Simulation summary

At the r2SCAN+U level, tetragonal Ba3MnO15Ta4 (P4/mbm) shows a theoretical band gap of 1.10 eV.

According to r²SCAN, tetragonal Al2Cu4MgMn (P4/mmm) has a theoretical band gap of 0.00 eV.

At the HSE06 level, Na3Cr3VSe8 (R-3m) shows a theoretical band gap of 0.37 eV.

According to HSE06, CsFe2Cl6 (C2) has a theoretical band gap of 1.73 eV.

At the HSE06 level, orthorhombic CdCuO4Sn (Imma) shows a theoretical band gap of 2.52 eV.

At the HSE06 level, rhombohedral Br2ErH (R3m) (remark: 4f levels left out) shows a theoretical band gap of 4.67 eV.

At the HSE06 level, K2Ti2Se5 (C2/c) shows a theoretical band gap of 1.71 eV.

According to HSE06, InGaN2 (Pmc21) has a theoretical band gap of 1.59 eV. When In0.5Ga0.5N (alloy, wurtzite, P63mc) is measured, the band gap is 1.75 eV (film, 295 K, optical absorption).